We ran r2SCAN on ZnInON (space group Pmn21) and found that its volume is 14 Å³/atom.

When Cs2KGaF6 (space group Fm-3m, cubic) is calculated with HSE06, the volume is 19 Å³/atom.

We ran PBE on FeRu3Ir4 (space group Cmmm, orthorhombic) and found that its volume is 14 Å³/atom.

We ran r2SCAN+U+rVV10 on Sr2MnO3F (space group P4/nmm, tetragonal) and found that its volume is 14 Å³/atom.

We ran r2SCAN+rVV10 on NaSiO(OH)3 (space group R3, rhombohedral) and found that its volume is 11 Å³/atom.

When CeCoCu (space group Pnma, orthorhombic) is calculated with r2SCAN, the volume is 16 Å³/atom.

We ran HSE06 on Ba12Ho7AlO24 (space group R-3) and found that its volume is 17 Å³/atom.

In experiments on RbBr (Fm-3m), the volume is 40.65 Å³/atom (diffraction). When rock-salt rubidium bromide (space group Fm-3m, cubic) is calculated with HSEsol, the volume is 40 Å³/atom.

As measured, GaNbO4 (C2) has a volume of 12.59 Å³/atom (diffraction). When wolframite-type gallium niobate is calculated with r2SCAN, the volume is 11 Å³/atom.

When Rb2MgCrF6 (space group P4/mbm, tetragonal) is calculated with r2SCAN+U, the volume is 14 Å³/atom.

Experiment gives PtAs2 (Pa-3) a volume of 17.71 Å³/atom (diffraction). We ran PBE on platinum diarsenide (space group Pa-3, cubic) (spin polarization neglected) and found that its volume is 19 Å³/atom.

We ran PBE on PtIn4 (space group I4_1/amd, tetragonal) and found that its volume is 25 Å³/atom.

We ran PBE+U on Li3Fe2O5 (space group C2/m, monoclinic) and found that its volume is 9 Å³/atom.

When MnGa2S4 (C2/c) is measured, the volume is 20.77 Å³/atom (diffraction). When beta-manganese thiogallate is calculated with r2SCAN, the volume is 22 Å³/atom.

Experimentally, Fe3Sn (P63/mmc) has a volume of 13.98 Å³/atom (diffraction). We ran r2SCAN on Fe3Sn (space group Pm-3m, cubic) and found that its volume is 14 Å³/atom.

When Ba2Mn3CuSb4 (space group I-42d, tetragonal) is calculated with PBE, the volume is 27 Å³/atom.

When Cs2Li2SiO4 (space group P-1, triclinic) is calculated with r2SCAN, the volume is 16 Å³/atom.

When Sc2Pt3Zn (space group P4/mmm, tetragonal) is calculated with r2SCAN, the volume is 16 Å³/atom.

When Sr3Ge2O4Se3 (space group R3m) is calculated with r2SCAN+rVV10, the volume is 21 Å³/atom.

When Hf5Sn2Se12 (space group R-3m) is calculated with r2SCAN+rVV10, the volume is 26 Å³/atom.

When ScCo2Sb (space group Fm-3m, cubic) is calculated with PBE, the volume is 15 Å³/atom.

When Th3RuPt2Al3 (space group P-62m, hexagonal) is calculated with r2SCAN, the volume is 21 Å³/atom.

When CoSb2O4 (space group P42/mbc) is calculated with r2SCAN+U, the volume is 16 Å³/atom.

We ran r2SCAN+rVV10 on Na2Bi2Sc3F17 (space group P-1, triclinic) (spin polarization neglected) and found that its volume is 15 Å³/atom.

When MnVO(PO4) (space group P-1, triclinic) is calculated with r2SCAN+U, the volume is 11 Å³/atom.

We ran r2SCAN on LuNi2As2 (space group I4/mmm) and found that its volume is 15 Å³/atom.

When beryllium chromate (space group I-4, tetragonal) is calculated with r2SCAN, the volume is 15 Å³/atom.

When chlorotrifluorosilane (space group R3m, rhombohedral) is calculated with r2SCAN, the volume is 22 Å³/atom.

When CdS (P63mc) is measured, the volume is 25.12 Å³/atom (diffraction). When wurtzite cadmium sulfide is calculated with r2SCAN+rVV10, the volume is 25 Å³/atom.

When ReSb2O5 (space group C2) is calculated with PBEsol, the volume is 14 Å³/atom.

We ran r2SCAN on Ba6Pr2Ga4O15 (space group Cmc2_1, orthorhombic) (spin polarization neglected) and found that its volume is 16 Å³/atom.

We ran r2SCAN on Pd3Ge (space group Pnma, orthorhombic) and found that its volume is 15 Å³/atom.